Simulation summary

When tetragonal scandium indium nitride Sc₃InN₄ [#139] is calculated with PBEsol on HSE06 bands+SOC, the electron mobility averaged over all directions at room temperature is 389.7 cm²/(V s), the electron mobility (⊥ c, 300 K) is 546.0 cm²/(V s), the c-axis electron mobility at room temperature is 77.10 cm²/(V s), the p-type carrier mobility at room temperature (orientational average) is 151.6 cm²/(V s), the mobility of holes parallel to the basal plane at room temperature is 226.7 cm²/(V s) and the μh along c at room temperature is 1.381 cm²/(V s).
When InP (F-43m) is measured, the electron mobility is 4500 cm²/(V s) (298 K, representative value) and the hole mobility is 200 cm²/(V s) (300 K, handbook's upper value for pure samples). When zinc-blende InP [#216] is calculated with PBEsol on HSE06 bands+SOC, the electron mobility averaged over all directions at room temperature is 3931 cm²/(V s) and the p-type carrier mobility at room temperature (orientational average) is 164.8 cm²/(V s).
In the lab, unstrained CdSe (zincblende, F-43m) shows a hole mobility of 10 cm²/(V s) (intrinsic). In the lab, unstrained CdSe (β, F-43m) shows an electron mobility of 500 cm²/(V s) (single crystal, 300 K, largest measured, nearly pure). When cubic CdSe [#216] ((111) biaxial strain, ε = +3%) is calculated with PBEsol on HSE06 bands+SOC, the electron mobility averaged over all directions at room temperature is 700.9 cm²/(V s), the 300 K electron mobility averaged within the strain plane is 703.3 cm²/(V s), the electron mobility μe normal to the strain plane at room temperature is 696.1 cm²/(V s), the p-type carrier mobility at room temperature (orientational average) is 59.66 cm²/(V s), the hole mobility at room temperature averaged over directions in the strained plane is 34.11 cm²/(V s) and the 300 K hole mobility in the direction normal to the strained plane is 110.8 cm²/(V s).
We ran PBEsol on HSE06 bands+SOC on KLiSe [P-6m2] and found that its electron mobility averaged over all directions at room temperature is 66.97 cm²/(V s), its electron mobility (⊥ c, 300 K) is 62.56 cm²/(V s) and its c-axis electron mobility at room temperature is 75.79 cm²/(V s).
When Si0.25Ge0.75 (alloy, Fd-3m) is measured, the electron mobility is 370 cm²/(V s) (2.9e+16 carriers per cm³). We ran PBEsol on HSE06 bands+SOC on Ge3Si [P-4m2] (+3% uniaxial strain along [001]) (remark: doubtful) and found that its electron mobility averaged over all directions at room temperature is 20590 cm²/(V s), its μe along the stress axis at room temperature is 23200 cm²/(V s), its average electron mobility perpendicular to the stress at room temperature is 19280 cm²/(V s), its p-type carrier mobility at room temperature (orientational average) is 7087 cm²/(V s), its μh along the stress axis at room temperature is 4745 cm²/(V s) and its average hole mobility perpendicular to the stress at room temperature is 8257 cm²/(V s).
We ran PBEsol on HSE06 bands+SOC on rhombohedral indium gallium nitride InGaN₂ [#160] and found that its electron mobility averaged over all directions at room temperature is 3061 cm²/(V s), its electron mobility (⊥ c, 300 K) is 3014 cm²/(V s), its c-axis electron mobility at room temperature is 3154 cm²/(V s), its p-type carrier mobility at room temperature (orientational average) is 91.78 cm²/(V s), its mobility of holes parallel to the basal plane at room temperature is 119.8 cm²/(V s) and its μh along c at room temperature is 35.83 cm²/(V s).
We ran PBEsol on HSE06 bands+SOC on monoclinic hafnium zirconium sulfide HfZrS₄ [#10] ((001) biaxial strain, ε = -2.4%) (remark: doubtful) and found that its electron mobility averaged over all directions at room temperature is 44.97 cm²/(V s), its 300 K electron mobility averaged within the strain plane is 53.50 cm²/(V s), its electron mobility μe normal to the strain plane at room temperature is 27.91 cm²/(V s), its p-type carrier mobility at room temperature (orientational average) is 36.03 cm²/(V s), its hole mobility at room temperature averaged over directions in the strained plane is 45.58 cm²/(V s) and its 300 K hole mobility in the direction normal to the strained plane is 16.93 cm²/(V s).
When rhombohedral strontium gold arsenide Sr₂AuAs [#160] is calculated with PBEsol on HSE06 bands+SOC, the electron mobility averaged over all directions at room temperature is 100.7 cm²/(V s), the electron mobility (⊥ c, 300 K) is 112.2 cm²/(V s) and the c-axis electron mobility at room temperature is 77.86 cm²/(V s).
Measurements on BN (cubic, F-43m) find an electron mobility of 200 cm²/(V s) (300 K), a hole mobility of 500 cm²/(V s) (300 K) and a hole mobility of 500 cm²/(V s) (5e+18 carriers per cm³, Hall mobility, p-type). Measurements on BN (zincblende, F-43m) find an electron mobility of 200 cm²/(V s) (n-type, highest achieved, donor density 6e16 cm-3). When hexagonal BN [#187] is calculated with PBEsol on HSE06 bands+SOC, the electron mobility averaged over all directions at room temperature is 34.54 cm²/(V s), the electron mobility (⊥ c, 300 K) is 49.65 cm²/(V s), the c-axis electron mobility at room temperature is 4.337 cm²/(V s), the p-type carrier mobility at room temperature (orientational average) is 95.15 cm²/(V s), the mobility of holes parallel to the basal plane at room temperature is 138.1 cm²/(V s) and the μh along c at room temperature is 9.318 cm²/(V s).
We ran PBEsol on HSE06 bands+SOC on monoclinic scandium aluminum nitride ScAl₃N₄ [#6] ((100) biaxial strain, ε = +2%) and found that its electron mobility averaged over all directions at room temperature is 378.0 cm²/(V s), its 300 K electron mobility averaged within the strain plane is 469.3 cm²/(V s), its electron mobility μe normal to the strain plane at room temperature is 195.4 cm²/(V s), its p-type carrier mobility at room temperature (orientational average) is 23.88 cm²/(V s), its hole mobility at room temperature averaged over directions in the strained plane is 10.92 cm²/(V s) and its 300 K hole mobility in the direction normal to the strained plane is 49.80 cm²/(V s).
When orthorhombic yttrium scandium indium nitride Y₂ScInN₄ [#65] (under 7.5 GPa) is calculated with PBEsol on HSE06 bands+SOC (remark: doubtful), the electron mobility averaged over all directions at room temperature is 326.0 cm²/(V s) and the p-type carrier mobility at room temperature (orientational average) is 99.69 cm²/(V s).
When 2H-MoTe₂ (ε_[11̄00] = +2.25%, uniaxial) is calculated with PBEsol on HSE06 bands+SOC, the electron mobility averaged over all directions at room temperature is 171.8 cm²/(V s), the μe along the stress axis at room temperature is 130.2 cm²/(V s), the average electron mobility perpendicular to the stress at room temperature is 192.7 cm²/(V s), the p-type carrier mobility at room temperature (orientational average) is 84.72 cm²/(V s), the μh along the stress axis at room temperature is 121.0 cm²/(V s) and the average hole mobility perpendicular to the stress at room temperature is 66.60 cm²/(V s).
In the lab, ZnS (cubic, F-43m) shows an electron mobility of 165 cm²/(V s) (300 K) and a hole mobility of 0.001 m²/(V s) (298 K). In the lab, ZnS (phase not stated) shows a hole mobility of 10 cm²/(V s) (300 K, high-purity) and a hole mobility of 10 cm²/(V s) (300 K, high purity). In the lab, ZnS (wurtzite, P63mc) shows an electron mobility of 165 cm²/(V s) (along c, drift mobility). In the lab, ZnS (α, wurtzite, P63mc) shows an electron mobility of 165 cm²/(V s) (in the basal plane). We ran PBEsol on HSE06 bands+SOC on ZnS [P6222] and found that its electron mobility averaged over all directions at room temperature is 412.7 cm²/(V s), its electron mobility (⊥ c, 300 K) is 390.7 cm²/(V s), its c-axis electron mobility at room temperature is 456.8 cm²/(V s), its p-type carrier mobility at room temperature (orientational average) is 63.36 cm²/(V s), its mobility of holes parallel to the basal plane at room temperature is 58.18 cm²/(V s) and its μh along c at room temperature is 73.72 cm²/(V s).
When MgZn2Te3 [P3m1] is calculated with PBEsol on HSE06 bands+SOC, the electron mobility averaged over all directions at room temperature is 855.0 cm²/(V s), the electron mobility (⊥ c, 300 K) is 898.8 cm²/(V s), the c-axis electron mobility at room temperature is 767.4 cm²/(V s), the p-type carrier mobility at room temperature (orientational average) is 84.96 cm²/(V s), the mobility of holes parallel to the basal plane at room temperature is 100.2 cm²/(V s) and the μh along c at room temperature is 54.48 cm²/(V s).
We ran PBEsol on HSE06 bands+SOC on cubic magnesium zinc oxide MgZn₃O₄ [#215] (ε_[001] = -4.5%, uniaxial) and found that its electron mobility averaged over all directions at room temperature is 233.5 cm²/(V s), its μe along the stress axis at room temperature is 230.7 cm²/(V s) and its average electron mobility perpendicular to the stress at room temperature is 234.9 cm²/(V s).
When tetragonal GeSi₇ [#121] ((001) biaxial strain, ε = +3%) is calculated with PBEsol on HSE06 bands+SOC (remark: doubtful), the electron mobility averaged over all directions at room temperature is 1999 cm²/(V s), the 300 K electron mobility averaged within the strain plane is 2773 cm²/(V s), the electron mobility μe normal to the strain plane at room temperature is 449.4 cm²/(V s), the p-type carrier mobility at room temperature (orientational average) is 8210 cm²/(V s) and the hole mobility at room temperature averaged over directions in the strained plane is 7240 cm²/(V s).
When orthorhombic indium gallium aluminum phosphide InGaAl₂P₄ [#38] ((001) biaxial strain, ε = -0.5%) is calculated with PBEsol on HSE06 bands+SOC, the electron mobility averaged over all directions at room temperature is 247.5 cm²/(V s), the 300 K electron mobility averaged within the strain plane is 199.4 cm²/(V s), the electron mobility μe normal to the strain plane at room temperature is 343.8 cm²/(V s), the p-type carrier mobility at room temperature (orientational average) is 233.8 cm²/(V s), the hole mobility at room temperature averaged over directions in the strained plane is 260.6 cm²/(V s) and the 300 K hole mobility in the direction normal to the strained plane is 180.3 cm²/(V s).
We ran PBEsol on HSE06 bands+SOC on N [Immm] (at 6 GPa) and found that its electron mobility averaged over all directions at room temperature is 77.09 cm²/(V s).
We ran PBEsol on HSE06 bands+SOC on orthorhombic magnesium calcium oxide Mg₃CaO₄ [#65] and found that its electron mobility averaged over all directions at room temperature is 180.3 cm²/(V s).
We ran PBEsol on HSE06 bands+SOC on ScGaAlN3 [P3m1] (+0.75% biaxial strain in the (0001) plane) and found that its electron mobility averaged over all directions at room temperature is 206.0 cm²/(V s), its 300 K electron mobility averaged within the strain plane is 209.7 cm²/(V s), its electron mobility μe normal to the strain plane at room temperature is 198.7 cm²/(V s), its p-type carrier mobility at room temperature (orientational average) is 103.6 cm²/(V s), its hole mobility at room temperature averaged over directions in the strained plane is 33.86 cm²/(V s) and its 300 K hole mobility in the direction normal to the strained plane is 243.2 cm²/(V s).
We ran PBEsol on HSE06 bands+SOC on TiSiC2 [P-4m2] (remark: doubtful) and found that its electron mobility averaged over all directions at room temperature is 710.6 cm²/(V s), its electron mobility (⊥ c, 300 K) is 862.4 cm²/(V s), its c-axis electron mobility at room temperature is 407.0 cm²/(V s), its μe along the stress axis at room temperature is 407.0 cm²/(V s), its average electron mobility perpendicular to the stress at room temperature is 862.4 cm²/(V s) and its p-type carrier mobility at room temperature (orientational average) is 254.5 cm²/(V s).
We ran PBEsol on HSE06 bands+SOC on cubic Li-Y-Pd-Sn compound LiYPdSn [#216] and found that its electron mobility averaged over all directions at room temperature is 79.35 cm²/(V s) and its p-type carrier mobility at room temperature (orientational average) is 409.5 cm²/(V s).
As measured, InS (Pnnm) has an electron mobility of 50 cm²/(V s) (orthorhombic). When orthorhombic InS is calculated with PBEsol on HSE06 bands+SOC, the electron mobility averaged over all directions at room temperature is 189.6 cm²/(V s) and the p-type carrier mobility at room temperature (orientational average) is 138.3 cm²/(V s).
We ran PBEsol on HSE06 bands+SOC on NaCl-type MgTe ((001) biaxial strain, ε = +0.5%) and found that its electron mobility averaged over all directions at room temperature is 205.7 cm²/(V s), its 300 K electron mobility averaged within the strain plane is 224.8 cm²/(V s), its electron mobility μe normal to the strain plane at room temperature is 167.3 cm²/(V s), its p-type carrier mobility at room temperature (orientational average) is 33.63 cm²/(V s), its hole mobility at room temperature averaged over directions in the strained plane is 34.18 cm²/(V s) and its 300 K hole mobility in the direction normal to the strained plane is 32.52 cm²/(V s).